| Formula | Symmetry | System | Theory | Remark | Result | measured |
|---|---|---|---|---|---|---|
| ordered CdS0.75Se0.25 | R-3m | at 1.5 GPa | WC | - | calculated band gap 0.00 eV | - |
| AlFeMo | I4mm | - | GGA-PBEsol | - | density of states within about 0.2 eV of the Fermi level 0.734 states/eV per atom; mean Fermi velocity 2.906 10⁵ m/s | - |
| AlBBaF2O3 | P-62c | -1.5% uniaxial strain along [0001] | WC | doubtful | hole mass (harmonic mean over directions) 4.008 m_e | - |
| CaPbZr2O6 | P4/mmm | - | r²SCAN | - | lowest optical phonon at the zone centre (negative if imaginary) -157.2 cm⁻¹ | - |
| rock-salt MgSe | Fm-3m | - | HSEsol | - | calculated band gap 2.64 eV | MgSe (zinc blende, F-43m): band gap 4.05 eV (300 K) |
| Ga4Al2N3P3 | Cm | -1.5% biaxial strain in the (100) plane | GGA-PBEsol | - | volume 14.9 Å³/atom | - |
| MoN4TaW2 | P-3m1 | -2.4% biaxial strain in the (0001) plane | GGA-PBEsol | - | density of states within about 0.2 eV of the Fermi level 0.397 states/eV per atom; energy relative to the unstrained cell 29.05 meV/atom; mean in-plane stress, positive in tension -20.04 GPa | - |
| shandite-type Ni3Pb2Se2 | R-3m | +1.5% biaxial strain in the (10-10) plane | r²SCAN | - | volume 19.0 Å³/atom | unstrained Ni3Pb2Se2 (R-3m): volume 18.59 Å³/atom (diffraction) |